DFT results

CaGeP2O8 in C2/c
functional: DFT-HSE06
calculated bandgap energy: 6.51 eV

niobium monosulfide(10-10) in P-6m2
functional: DFT-r2SCAN
specific surface energy: 1.23 J m⁻²

LaFe2Al2B (lanthanum iron aluminum boride) in P4/mmm, (001) slab
functional: DFT-r2SCAN
r²SCAN adsorption energy E_ads of molecularly adsorbed CH4: -0.18 eV

wolframite-type MgWO4 in P2/c
functional: a hybrid's calculation of manganese's light (HSE06 ΔSCF on r²SCAN+U's structure, scaled to measurement)
Mn²⁺ emission energy: 1.787 eV

Bi14WO24 in P1, Sr on Bi's site
functional: the study of a defect (r²SCAN, against HSE06's band edges)
defect formation energy at mid-gap under the most favorable growth conditions: 0.22 eV

RbSrCO3F in P-6m2
functional: DFT-r2SCAN
volumetric mass density: 3.60 g/cm3
formation energy with respect to competing phases: -9 meV per atom
cohesion energy: 5.40 eV per atom

Bi2TeO6 in Cmce, Zn_Bi
functional: r²SCAN, against HSE06's band edges
donor level below the CBM: 2.02 eV
E_A − E_V: 0.81 eV
deepest defect transition level, from the nearer of the VBM and CBM: 0.81 eV

Sc5Ge4 (scandium germanide) in Pnma, (101) slab
functional: r²SCAN+rVV10
specific surface energy: 1.46 J m⁻²

chalcopyrite copper gallium telluride, V_Cu⁰
functional: DFT-PBEsol
ΔM_tot per vacancy: 0.00 μB

cobalt(II) telluride in F-43m
functional: r²SCAN+rVV10
volumetric mass density: 6.02 g/cm3
cohesion energy: 3.70 eV per atom
measured: CoTe (hexagonal, P63/mmc): density = 8.8 g/cm³ (298 K)

Ag2GeS3 in Cmc21
functional: r²SCAN+rVV10
volumetric mass density: 4.85 g/cm3
formation energy with respect to competing phases: 13 meV per atom
cohesion energy: 3.54 eV per atom
measured: density = 4.82 g/cm³ (orthorhombic, experimental)

CuZrSiAs in P4/nmm
functional: DFT-r2SCAN
bulk elastic modulus: 133 GPa

GdHf2N3 (gadolinium hafnium nitride) in P-3m1
functional: DFT-r2SCAN
calculated bandgap energy: 0.00 eV

Ta2LaSrO3N3 in Pc
functional: r²SCAN+rVV10
E_form: -2.53 eV per atom

Fe2MoAl intermetallic in Fm-3m, (110) slab
functional: DFT-r2SCAN
E_ad of H using r²SCAN: -0.81 eV
OH adsorption energy using the regularized-restored SCAN (r²SCAN) functional: -1.013 eV
r2SCAN adsorption energy of H relative to that of OH: 0.20 eV

Cr8InSc7Te8O48 in P-1
functional: r²SCAN+U
largest local moment: 2.41 μB
μ_0M: 0.00 T
min(E_non-FM) − E_FM: -6 meV per magnetic atom

TiSb3C8N8H20F24 in P1
functional: r²SCAN+rVV10
mean atomic volume: 10.6 A^3/atom

Sc24NiZn12N12 (scandium nickel zinc nitride) in Amm2, no spin
functional: DFT-r2SCAN
calculated bandgap energy: 0.00 eV

Ta11Ca8SbO38 in P2
functional: r²SCANh
total magnetic moment per atom: 0.00 Bohr magnetons per atom

Sb4Se3S3 in P21/m
functional: G0W0 from r²SCAN (with r²SCAN's spin-orbit coupling added)
calculated smallest direct gap from G0W0 with spin-orbit coupling: 1.66 eV
calculated E_g,dir − E_g (G0W0+SOC): 0.12 eV

Ca6ZrO8 (calcium zirconium oxide) in Fm-3m, (210) slab
functional: DFT-r2SCAN
specific surface energy: 1.31 J m⁻²

ThPt2Si2 (thorium platinum silicide) in P4/nmm, (100) slab
functional: DFT-r2SCAN
specific surface energy: 1.53 J m⁻²

MnNbCl6 (manganese niobium chloride) in P-31c
functional: r²SCANh
band gap calculated with the r2SCANh hybrid functional: 1.24 eV
E_g,dir − E_g (r2SCANh): 0.02 eV

SnGa4Sb2Se in I-4
functional: the study of doping limits (r²SCAN, against HSE06's band edges)
p-type doping limit above the VBM: 0.23 eV
n-type Fermi-level pinning position below the conduction band edge: 0.30 eV

ordered Sr0.25Ca0.75O(100) in Pm-3m
functional: r²SCAN+rVV10
remark: from the mean of two faces 0.8 eV apart
electron affinity at the semilocal level: 0.15 eV
semilocal ionisation potential IP = E_vac − E_V: 4.00 eV

La3RhO6 (lanthanum rhodium oxide) in R-3, (21-31) slab
functional: DFT-r2SCAN
work function Φ: 3.80 eV

GdAlSi (gadolinium aluminum silicide) in I41md
functional: DFT-r2SCAN
total magnetic moment per atom: 0.00 Bohr magnetons per atom

Bi2SiO5 in Cmc21, wavelength: 589
functional: HSE06 with independent particles, at long wavelengths
static refractive index (HSE06, independent-particle approximation): 2.07
static-limit birefringence Δn(0) at the HSE06 independent-particle level: 0.064

iron diboride in Pnma
functional: r²SCAN+rVV10
rigidity modulus: 258 GPa
Young's modulus E: 615 GPa

AlB2-type ZrB2 in P6/mmm
functional: DFT-r2SCAN
area-averaged γ of the equilibrium crystal shape (ECS): 3.076 J m⁻²
equilibrium crystal shape (ECS) flatness: 1
Wulff shape elongation: 1
Wadell sphericity of the Wulff polyhedron: 0.94
E_f of a 5 nm nanoparticle: -0.811 eV per atom

BaTi5O11 in P21/c, (001) surface
functional: DFT-r2SCAN
remark: perhaps lowered by a distortion
specific surface energy: 0.90 J m⁻²

Sr2GeN2 in P42/mbc
functional: DFT-r2SCAN
total magnetic moment per atom: 0.00 Bohr magnetons per atom